DFT results

TiPd<sub>3</sub>Au (#2) / r²SCAN / volume 15.4 Å³/atom
V<sub>6</sub>WRe (#123) / r²SCAN / volume 13.7 Å³/atom
MnCo2Pt9 (P4/mmm) / r²SCAN / volume 14.7 Å³/atom
BaLaAu<sub>2</sub>Sb<sub>2</sub> (#194) / r2SCAN+rVV10 / volume 28.7 Å³/atom
VPd3 (Pmmn) / r²SCAN / volume 14.5 Å³/atom; vs lab value: VPd3 (I4/mmm): volume = 14.34 Å³/atom (diffraction)
Ca2YZrAs4 (P2/m) / r²SCAN / volume 24.4 Å³/atom
Sr<sub>6</sub>Bi<sub>2</sub>Ga<sub>12</sub>O<sub>27</sub> (#146) / r²SCAN / volume 14.7 Å³/atom
Y<sub>12</sub>Co<sub>5</sub>Sb (#71) / r²SCAN / volume 24.9 Å³/atom